Computed values

crystal	symmetry	case	method	remark	result	expt.
NaCa3Mn4HSi8O23	P1	-	r2SCAN+U	-	site magnetic moment (max.) 4.25 μB; magnetisation μ_0M 0.00 T; energy of the lowest non-ferromagnetic order relative to the ferromagnetic state -11.3 meV per magnetic atom	-
Yb3IrC4(001) slab	C2/m	-	r2SCAN+rVV10	-	WF 2.5 eV	-
Ag2AlTe3(021) slab	Cc	-	r2SCAN	perhaps lowered by a distortion	surface energy γ 0.3 J/m2	-
ZnBeAlPN4	P21/c	-	DD-r2SCANH with spin-orbit coupling	-	calculated bandgap 6.0 eV	-
V4Au2C3	P-3m1	-	r2SCAN	-	modulus of rigidity 93 GPa; Young's modulus 245 GPa	-
Ga2Ti2O7(11-1) slab	C2/c	-	r2SCAN	perhaps lowered by a distortion	surface energy γ 0.8 J/m2	-
Ru11ReO47Br	P1	-	optB86b-vdW	-	density ρ 3.65 g/cm3; E_compound − E_competing phases 32 meV atom⁻¹	-
LiH2AsO4	C2/c	-	r2SCAN+D4	-	modulus of rigidity 39 GPa; Young's modulus 98 GPa	-
ReHg7P16	Amm2	-	r2SCAN+rVV10	the magnetic order is undecided	site magnetic moment (max.) 0.87 μB; magnetisation μ_0M 0.00 T; absolute spin polarisation at the Fermi level 0.00 %	-
NbGaSi	Cmcm	-	r2SCAN	-	modulus of rigidity 113 GPa; Young's modulus 274 GPa	-
Co15Cr(TeO3)8F16	P1	-	r2SCAN+U	-	site magnetic moment (max.) 3.16 μB; magnetisation μ_0M 0.01 T; energy of the lowest non-ferromagnetic order relative to the ferromagnetic state -10 meV per magnetic atom	-
BaPaW2N6	Cmcm	-	r2SCAN+rVV10	-	formation energy from the elements -1.2 eV per atom	-
Ga4Sn3Ta3S20	P1	(001) surface	r2SCAN	may be polar	surface energy γ 0.1 J/m2	-
AuTaS3	Cmcm	-	r2SCAN	-	density ρ 8.47 g/cm3; E_compound − E_competing phases 42 meV atom⁻¹; cohesive energy E_c 4.78 eV per atom	-
ordered BeTe0.25Se0.75	Pmn21	-	a search for surface states (r2SCAN)	may differ on a face or cut of like energy	calculated energy range of the band gap covered by surface states 0.27 eV; calculated extension of filled surface states into the gap from the valence band edge 0.00 eV; calculated extent of unoccupied surface states into the band gap 0.27 eV	-
Lu4O2NH5	P-42m	-	r2SCAN	-	modulus of rigidity 73 GPa; Young's modulus 183 GPa	-
Pd5Tl3	Pmma	-	revTPSS	-	formation energy from the elements -0.2 eV per atom	-
NaSnP	P63mc	-	r2SCAN+rVV10	-	volume per atom 25 Å³ per atom	-
Li3SeF	Pm-3m	-	r2SCAN	-	modulus of rigidity 41 GPa; Young's modulus 97 GPa	-
CsGdNi4Si4	P4/mmm	-	r2SCAN	-	modulus of rigidity 30 GPa; Young's modulus 76 GPa	-
Ag3VO4(100) slab	P-43n	-	r2SCAN	-	surface energy γ 0.5 J/m2	-
AgIn5S8	F-43m	-	QSGW with the vertex	-	quasiparticle band gap from QSGW including vertex corrections 1.30 eV; vertex-corrected QSGW direct band gap 1.35 eV	AgIn5S8 (alloy, Fd-3m): band gap 1.9 eV (20 K, optical absorption edge)
Zn3AsTe2	Cmc21	-	r2SCAN+rVV10	-	volume per atom 26 Å³ per atom	-
ZrNbTe8(210) slab	P4/mcc	-	r2SCAN+rVV10	perhaps lowered by a distortion	surface energy γ 0.4 J/m2	-
CrTa12O33	C2	-	r2SCAN	-	density ρ 7.24 g/cm3; E_compound − E_competing phases -15 meV atom⁻¹; cohesive energy E_c 7.18 eV per atom	-
FePd3	P-3m1	-	r2SCAN	-	density ρ 10.80 g/cm3; E_compound − E_competing phases 49 meV atom⁻¹; cohesive energy E_c 4.35 eV per atom; density of states at the Fermi energy 0.78 per eV per atom	-
Hf2BN	P63/mmc	-	r2SCAN	-	density ρ 12.80 g/cm3; cohesive energy E_c 7.29 eV per atom; density of states at the Fermi energy 0.242 per eV per atom	-
Cs2NiW3O12	R32	-	r2SCAN	-	formation energy from the elements -2.1 eV per atom	-
Zr3C2Sb2(0001) slab	R-3m	-	r2SCAN	-	surface energy γ 0.0 J/m2	-
Ir2Si	Fm-3m	-	r2SCAN	-	net magnetic moment μ 0.0 μB/atom	-
Co5NiPt2	P2/m	-	r2SCAN	-	volume per atom 12 Å³ per atom	-
sulvanite Cu3NbS4	P-43m	-	r2SCAN+rVV10	-	net magnetic moment μ 0.0 μB/atom	-